Computed values

Q: What does DFT (PBEsol) give for CsSnGaCl6 (space group P312)?
A: The average volume per atom is 33.8 A^3/atom.

Q: What does PET-OMat-S (machine-learned potential) give for ordered Sc0.25Ga0.25Al0.5N (space group P3m1) (-1% uniaxial strain along [0001])?
A: The average volume per atom is 11.8 A^3/atom.

Task: estimate the DFT (r2SCAN) result for ordered In0.2Ga0.8P0.4Sb0.6 (space group R3m) (at 2 GPa).
Answer: average volume per atom 25.6 A^3/atom

Q: What does DFT (PBEsol) give for A15 Nb3Ge (+1.5% uniaxial strain along [110])?
A: The average volume per atom is 16.7 A^3/atom.
In experiments on unstrained Nb3Ge (Pm-3n), the volume is 17.25 Å³/atom (diffraction).

Q: What does r²SCAN+D3(BJ) give for Mo2SeTe3 (space group Pm)?
A: The average volume per atom is 24.9 A^3/atom.

Q: What does GFN1-xTB (tight binding) give for Ti6SeO5 (space group P-62m) (+1% biaxial strain in the (10-10) plane)?
A: The average volume per atom is 11.7 A^3/atom.

Q: What does PET-OMat-S+D3(BJ) (machine-learned potential) give for GeBiTe2Se (space group C2) (+0.5% biaxial strain in the (001) plane)?
A: The average volume per atom is 31.0 A^3/atom.

Task: estimate the DFT (r2SCAN) result for VPt5 (space group Cmmm).
Answer: average volume per atom 14.9 A^3/atom

Task: estimate the WC result for ordered In0.5Al0.5P0.5As0.5 (space group P3m1).
Answer: average volume per atom 24.5 A^3/atom

Q: What does DFT (PBEsol) give for La3Zn (space group P4/mmm)?
A: The average volume per atom is 29.5 A^3/atom.

Q: What does r²SCAN+rVV10 give for La2GaFeO6 (space group R-3) (remark: not the ground state)?
A: The average volume per atom is 11.9 A^3/atom.

Task: estimate the DFT (r2SCAN) result for ordered Zn2Sn0.5Ge0.5O4 (space group C2/m).
Answer: average volume per atom 11.1 A^3/atom